Computed values

Within PET-OMat-S (machine-learned potential), W4Mo3 (Fmmm) is found to have a Hill shear modulus of 131.1 GPa, an aggregate Young's modulus Y (VRH) of 339.1 GPa, a Poisson's ratio (Hill) of 0.294, a polycrystalline longitudinal elastic wave velocity vl of 5.442 km/s, a polycrystalline shear wave velocity of 2.940 km/s and a Debye characteristic temperature from elastic data of 387.6 K.
Hf3Si3N8 (R3) was studied in BLYP, where its electron effective mass m* equals 1.04 m₀.
TiWO5 (I4mm) (at 5 GPa) was studied in PET-OMat-S (machine-learned potential), where its mean atomic volume equals 17.3 Å³ per atom.
Within DFT-PBEsol, Sr2RuSnO6 (I4/m) (+1.6% uniaxial strain along [001]) is found to have a density of states within about 0.2 eV of the Fermi energy of 0.483 states/eV per atom, a degree of spin polarisation around EF of -98.91 % and a maximum local spin moment of 1.361 Bohr magnetons.
Within DFT-PBE, hexagonal WO3 (P6/mmm) (+0.5% uniaxial strain along [11-20]) is found to have a lattice constant c of 3.833 Å, a density of 6.229 g/cm3, a mean nearest-neighbour distance of 1.920 Å, a minimum distance from W to its nearest neighbors of 1.917 Å, a longest W–neighbour distance in the first coordination sphere of 1.928 Å and a mean lateral strain ε_lat of -0.068 %. Experimentally, unstrained WO3 (P6/mmm) has a = 7.298, c = 3.899 Å (powder, diffraction). Experimentally, unstrained WO3 (monoclinic, P21/c) has a density of 7.2 g/cm³.
ScPb2SbO6 (P4/mmm) (-3% uniaxial strain along [110], other dimensions held) was studied in optB88-vdW, where its harmonic mean of the directional hole effective masses equals 0.520 m₀.
Within PET-MAD-S 1.6 (machine-learned potential), AuBiNb2O6 (Pmm2) (-4.5% biaxial strain in the (100) plane) is found to have an E_strained − E_unstrained of 25.58 meV per atom and an average in-plane stress (σxx + σyy)/2 (tensile > 0) of -7.204 GPa.
Within PET-MAD-S 1.6 (machine-learned potential), Re (rhenium) (P63/mmc) (+3% uniaxial strain along [0001]) is found to have a mean atomic volume of 15.0 Å³ per atom.